Simulation summary

Q: What does PET-MAD-S 1.6 (machine-learned potential) give for MoAs2 (C2/m) (remark: without LO-TO splitting)?
A: The top zone-centre optical mode is 272 cm⁻¹.

Q: What does PET-OMat-S (machine-learned potential) give for Ni3Zn3Ge (R-3m) (remark: without LO-TO splitting)?
A: The top zone-centre optical mode is 280 cm⁻¹.

Q: What does MACE-MPA-0+D3(BJ) (machine-learned potential) give for AsS2 (C2/m) (remark: without LO-TO splitting)?
A: The top zone-centre optical mode is 449 cm⁻¹.

Q: What does PET-OMat-S (machine-learned potential) give for In4PAsSb2 (Pmm2) (remark: without LO-TO splitting)?
A: The top zone-centre optical mode is 265 cm⁻¹.

Q: What does GGA-PBEsol give for Cd4S2SeTe (R3m) (remark: without LO-TO splitting)?
A: The top zone-centre optical mode is 285 cm⁻¹.

Q: What does r²SCAN give for ZnRh2Ba2 (R-3m) (under biaxial strain of -1.6% in the (0001) plane) (remark: without LO-TO splitting)?
A: The top zone-centre optical mode is 229 cm⁻¹.

Task: estimate the r²SCAN result for AlMn2Ge (I4mm) (remark: doubtful: the cells may be in different spin or electronic states, so their differences needn't come from the stated change; without LO-TO splitting).
Answer: top zone-centre optical mode 439 cm⁻¹

Q: What does LDA give for Al2RuTi (F-43m) (remark: without LO-TO splitting)?
A: The top zone-centre optical mode is 385 cm⁻¹.

Task: estimate the r²SCAN+D3(BJ) result for 3R-WS2 (R3m) (+1% uniaxial strain along [11-20]) (remark: without LO-TO splitting).
Answer: top zone-centre optical mode 436 cm⁻¹
When unstrained WS2 (P63/mmc) is measured, the highest zone-centre phonon is 438.3 cm⁻¹ (powder, 300 K, infrared reflectance).

Task: estimate the GGA-PBEsol result for LuGeNO2 (Imma) (lattice parameters set to LaGeNO2 values) (remark: without LO-TO splitting).
Answer: top zone-centre optical mode 641 cm⁻¹

Task: estimate the vdW-DF2 result for Cs2RbInF4 (P2/m) (remark: without LO-TO splitting).
Answer: top zone-centre optical mode 223 cm⁻¹

Task: estimate the GGA-PBEsol result for Sc3La2P4As (Imm2) (under biaxial strain of +2.4% in the (010) plane, other dimensions fixed) (remark: without LO-TO splitting).
Answer: top zone-centre optical mode 314 cm⁻¹

Q: What does r²SCAN give for GeSi5C6 (P3m1) (remark: without LO-TO splitting)?
A: The top zone-centre optical mode is 944 cm⁻¹.

Q: What does HSE give for SnNiO3 (R-3) (-0.75% axial strain in the [11-20] direction) (remark: without LO-TO splitting)?
A: The top zone-centre optical mode is 651 cm⁻¹.

Task: estimate the GGA-PBEsol result for PdY (Cmcm) (lattice parameters set to YNi values) (remark: without LO-TO splitting).
Answer: top zone-centre optical mode 217 cm⁻¹

Task: estimate the r²SCAN result for rutile-type ZrO2 (remark: without LO-TO splitting).
Answer: top zone-centre optical mode 779 cm⁻¹
As measured, ZrO2 (monoclinic, P21/c) has a highest zone-centre phonon of 753 cm⁻¹ (powder, Raman spectroscopy).

Q: What does SevenNet-l3i5+D3(BJ) (machine-learned potential) give for WMo3Se4Te4 (P3m1) (remark: without LO-TO splitting)?
A: The top zone-centre optical mode is 327 cm⁻¹.

Q: What does MACE-MPA-0+D3(BJ) (machine-learned potential) give for NbS2IBr (P-1) (remark: without LO-TO splitting)?
A: The top zone-centre optical mode is 571 cm⁻¹.

Q: What does GGA-PBEsol give for IrTi (Cmmm) (under biaxial strain of +0.75% in the (001) plane) (remark: without LO-TO splitting)?
A: The top zone-centre optical mode is 298 cm⁻¹.

Task: estimate the HSEsol result for Pd2YAg (P4/mmm) (remark: without LO-TO splitting).
Answer: top zone-centre optical mode 194 cm⁻¹

Task: estimate the HSE result for Pd3Na2O4 (Immm) (remark: without LO-TO splitting).
Answer: top zone-centre optical mode 614 cm⁻¹

Q: What does r²SCAN give for Ga2MgSiN4 (I-42m) (remark: without LO-TO splitting)?
A: The top zone-centre optical mode is 808 cm⁻¹.

Task: estimate the r²SCAN result for HgPbNa2Cl6 (R3) (-1.5% axial strain in the [1-100] direction) (remark: without LO-TO splitting).
Answer: top zone-centre optical mode 240 cm⁻¹

Task: estimate the MACE-MPA-0 (machine-learned potential) result for Cu3AsO2Se2 (C2) (remark: without LO-TO splitting).
Answer: top zone-centre optical mode 634 cm⁻¹

Q: What does GGA-PBEsol give for Al4P2AsSb (Pmm2) (remark: without LO-TO splitting)?
A: The top zone-centre optical mode is 399 cm⁻¹.

Task: estimate the Stillinger-Weber (force field) result for ZnHgCd2Se4 (Cm) (under biaxial strain of -1.6% in the (001) plane) (remark: without LO-TO splitting).
Answer: top zone-centre optical mode 311 cm⁻¹

Task: estimate the r²SCAN result for MgAg2SiTe4 (I-42m) (remark: without LO-TO splitting).
Answer: top zone-centre optical mode 350 cm⁻¹

Task: estimate the GGA-PBEsol result for Al3GaInAs5 (Imm2) (remark: without LO-TO splitting).
Answer: top zone-centre optical mode 375 cm⁻¹

Task: estimate the r²SCAN result for Al4NPAs2 (P-42m) (remark: without LO-TO splitting).
Answer: top zone-centre optical mode 504 cm⁻¹

Q: What does SevenNet-l3i5 (machine-learned potential) give for Cu5Si (P-62m) (remark: without LO-TO splitting)?
A: The top zone-centre optical mode is 285 cm⁻¹.

Q: What does SevenNet-l3i5 (machine-learned potential) give for hexagonal Pd2Ge ([0001]–[11-20] shear strain: +5.4%) (remark: without LO-TO splitting)?
A: The top zone-centre optical mode is 225 cm⁻¹.

Task: estimate the r²SCAN result for Bi4Mg5Ca (P-3m1) (remark: without LO-TO splitting).
Answer: top zone-centre optical mode 240 cm⁻¹